First-principles data

Within HSE06, the (001) surface plane of BaSiSe<sub>3</sub> (C2/m) (16.0 Å thick film) is found to have a surface energy of 0.11 J/m². Within r²SCAN+rVV10, a free-standing 2D crystal of TiHf<sub>4</sub>SSe<sub>9</sub> (Cm) (1-layer slab) is found to have an energy of formation of -1.44 eV per atom. Within r²SCAN, Al<sub>Ga</sub> in Ga<sub>2</sub>Ag<sub>3</sub>Ca (P6/mmm) (1 of 12 replaced) is found to have a density of states within about 0.4 eV of the Fermi level of 0.370 states/eV per atom. A free-standing 2D crystal of Sn<sub>2</sub>Zr<sub>2</sub>S<sub>7</sub>Se (Pm) (1-layer slab) was studied in HSE06+D3, where its calculated band gap equals 1.16 eV. P<sub>B</sub> in cubic boron monoarsenide (1 of 27 replaced) was studied in r²SCAN (remark: doubtful), where its substitution energy equals 3.62 eV. PbTlBr<sub>3</sub> (Cmcm) was studied in r²SCAN, where its hole mass (harmonic mean over directions) equals 0.722 m_e. Ta<sub>Hf</sub> (9-fold site) in Ga<sub>3</sub>CuHf<sub>3</sub> (C2/m) (1 of 18 replaced) was studied in vdW-DF-cx (remark: doubtful: it includes the strain energy of another functional's geometry), where its substitution energy equals 0.92 eV. trigonal TaCs2Cl6 (P-3m1) was studied in MS2, where its volume equals 30.5 Å³ per atom. As measured, TaCs2Cl6 (Fm-3m) has a volume of 30.10 Å³/atom (200 K, diffraction). Within HSE06, Li8Ba2Bi3Sb (Pm) (remark: doubtful: it includes the strain energy of another functional's geometry) is found to have an energy of mixing from Li4BaBi2 and Li4BaSb2 in the R-3m structure of 0.789 meV/atom. AlRuMnTi (F-43m) was studied in GGA-PBEsol, where its density of states within about 0.2 eV of the Fermi level equals 1.009 states/eV per atom, its mean Fermi velocity equals 1.735 10⁵ m/s, its spin polarisation near the Fermi level equals -91.05 %, its shear modulus (Hill average) equals 88.86 GPa, its Young's modulus (Hill average) equals 231.2 GPa and its elastic constant C11 equals 276.2 GPa. Zn<sub>Ga</sub> (site 4 of 4) in Al<sub>3</sub>Ga<sub>4</sub>N<sub>7</sub> (Cm) (1 of 8 replaced) was studied in MACE-MPA-0 (machine-learned potential), where its substitution energy equals 1.57 eV. Within GGA-PBEsol, neutral Xe<sub>i</sub> in FeMgCs<sub>2</sub>C<sub>6</sub>N<sub>6</sub> (Fm-3m) (32-atom supercell, elemental reference states) is found to have a defect formation energy of 2.65 eV.